Simulation summary

rhombohedral Lu$_2$SbBi (R$\bar{3}$m) was studied in PBEsol, where its average volume per atom equals 27.9 Å3/atom. Within r²SCAN, monoclinic Ba$_2$SrPbTe$_4$ (P2/m) is found to have a harmonic mean of the directional hole effective masses of 0.637 m_e, a shear modulus (VRH average) of 19.65 GPa, a Young's modulus E in the Hill approximation of 49.47 GPa, a Poisson's ratio (Voigt–Reuss–Hill average) of 0.259 and an aggregate compressional wave velocity V$_P$ of 3.287 km s⁻¹. Within r²SCAN, cubic LiFe$_3$C (Pm$\bar{3}$m) (remark: doubtful) is found to have a single-crystal elastic constant C11 of 48.38 GPa, a single-crystal elastic constant C12 of 176.8 GPa and a single-crystal elastic constant C44 of -79.60 GPa. Within sX-LDA, BaRuN3 (Pmc21) is found to have a calculated E$_{gap}$ of 0.00 eV. orthorhombic Al$_8$SiCN$_4$S$_2$ (Amm2) (-3% uniaxial strain along [100]) was studied in HSE06, where its calculated E$_{gap}$ equals 0.00 eV. Within r²SCAN, trigonal BaNbSb$_2$O$_8$ (P$\bar{3}$m1) (on the lattice of BaNbP2O8) is found to have an average distance from each atom to its closest neighbor of 1.954 Å and a mean distance d$_{avg}$ of the 4 nearest atoms from the Sb site of 1.873 Å. Within HSE06+D3, C7H6ClN3O4S2 (P1) (+1.5% biaxial strain in the (001) plane) is found to have a length of lattice vector a of 4.941 Å, a b-axis lattice constant of 6.453 Å, a unit cell dimension c of 8.845 Å, a mass per unit volume of 1.848 g/cm^3, an average distance from each atom to its closest neighbor of 1.246 Å and a minimum distance from O to its nearest neighbors of 1.421 Å. In the lab, C7H6ClN3O4S2 (P1) shows a = 4.875, b = 6.401, c = 8.98 Å (single crystal, 293 K, single-crystal X-ray diffraction, on the paper's own axes). tetragonal La$_2$FeIr$_4$Pb$_3$ (P$\bar{4}$m2) was studied in r²SCAN, where its net magnetization equals 0.33 μB/atom. Mg6STeSe4 (C2/m) was studied in PET-MAD-S 1.6 (machine-learned potential), where its ΔE$_f$ equals -1.40 eV/atom. rhombohedral Mn$_2$MoN (R3m) (+2% biaxial strain in the (11-20) plane) was studied in r²SCAN, where its calculated E$_{gap}$ equals 0.00 eV. Within r2SCAN+D3(BJ), C10H8 (P21/c) is found to have an average volume per atom of 9.2 Å3/atom. As measured, it has a volume of 9.51 Å³/atom (293 K, diffraction). Ti2PdNiSi4 (Pm) was studied in r2SCAN+rVV10, where its density of states N(E) averaged over approximately E$_F$ ± 0.2 eV equals 0.371 states/eV per atom. Within PET-OMat-S (machine-learned potential), triclinic AgCd$_2$AlSe$_4$ (P1) (P1 order with 58% unlike pairs) is found to have an average volume per atom of 27.6 Å3/atom. Within r²SCAN, hexagonal Fe$_5$Si (P$\bar{6}$2m) (+0.5% biaxial strain in the (0001) plane) (remark: doubtful) is found to have an average volume per atom of 11.8 Å3/atom. cubic HfTiCl$_6$ (Fm$\bar{3}$m) was studied in LDA, where its net magnetization equals 0.24 μB/atom. Within HSE06+BSE, cubic KAt (Fm$\bar{3}$m) is found to have a n at 589 nm including e–h interaction of 2.102. Within LDA, orthorhombic NaGaSTe (Ima2) (at 4.5 GPa) is found to have a conduction-band effective mass of 0.28 m_e. orthorhombic HfSe$_2$ (Pca2$_1$) was studied in r²SCAN, where its average volume per atom equals 22.8 Å3/atom. Within vdW-DF3-opt2, monoclinic AgAu$_7$CuSn$_2$ (Cm) (-2.25% uniaxial strain along [100]) is found to have a density of states N(E) averaged over approximately E$_F$ ± 0.4 eV of 0.317 states/eV per atom. Within BLYP, ScMn2P2 (I4/mmm) is found to have a ΔE$_f$ of -0.76 eV/atom. Within MACE-MPA-0 (machine-learned potential), tetragonal ZrCoGe$_2$ (P4/nmm) is found to have a B$_0$ of 132 GPa. Within r²SCAN, trigonal Sn$_3$Ge$_{12}$Si (P3m1) is found to have a length of lattice vector a of 4.115 Å, a unit cell dimension c of 27.10 Å, a mass per unit volume of 5.248 g/cm^3 and an average distance from each atom to its closest neighbor of 2.486 Å. Within PBEsol+U+SOC, orthorhombic Sr$_2$Cr$_2$O$_5$ (Pmmm) (spins ferromagnetic) (remark: doubtful) is found to have a net magnetization of 0.67 μB/atom. orthorhombic CoPt$_3$Ni$_3$ (Imm2) was studied in EAM (force field), where its lowest zone-center optical phonon frequency (negative if imaginary) equals 45.46 1/cm. Within HSE06, ScZn3AlO6 (R3m) is found to have a calculated direct gap E$_g$,dir of 3.868 eV. monoclinic La$_2$CuP$_2$O (C2/m) was studied in MACE-MPA-0 (machine-learned potential), where its ΔE$_f$ equals -1.82 eV/atom. Within r²SCAN, Mg3HfTi2Pd6 (Cmmm) is found to have a length of lattice vector a of 4.488 Å, a b-axis lattice constant of 13.47 Å, a unit cell dimension c of 6.544 Å, a mass per unit volume of 8.274 g/cm^3 and an average distance from each atom to its closest neighbor of 2.718 Å. Within r²SCAN, tetragonal HfAg$_5$ (P4/mmm) is found to have a mass per unit volume of 11.07 g/cm^3, an average distance from each atom to its closest neighbor of 2.902 Å, a length of lattice vector a of 2.978 Å, a unit cell dimension c of 12.15 Å and a mean distance d$_{avg}$ of the 12 nearest atoms from the Hf site of 2.984 Å. Lu2C (R-3m) was studied in HISS, where its single-crystal elastic constant C13 equals 19.96 GPa, its single-crystal elastic constant C33 equals 153.5 GPa, its single-crystal elastic constant C44 equals 31.25 GPa, its Poisson's ratio (Voigt–Reuss–Hill average) equals 0.228, its aggregate compressional wave velocity V$_P$ equals 4.010 km s⁻¹ and its polycrystalline shear wave velocity equals 2.381 km s⁻¹. Within PBEsol, monoclinic Mg$_2$Sn$_3$O$_8$ (C2/m) is found to have a shear modulus (VRH average) of 51.43 GPa, a Young's modulus E in the Hill approximation of 135.1 GPa, a Poisson's ratio (Voigt–Reuss–Hill average) of 0.314, an aggregate compressional wave velocity V$_P$ of 5.899 km s⁻¹ and a polycrystalline shear wave velocity of 3.075 km s⁻¹. Within CHGNet 0.3.0 (machine-learned potential), Mg5PdIn2 (I4/mmm) (+1% biaxial strain in the (001) plane, other dimensions held) is found to have a strain energy per atom of 1.243 meV atom⁻¹ and a direction-averaged in-plane stress σ$_{ip}$ (positive for tension) of 0.974 GPa. Within optB86b-vdW, delafossite CuInO$_2$ (+4.5% shear strain between [1-100] and [11-20]) is found to have a conduction-band effective mass of 0.49 m_e.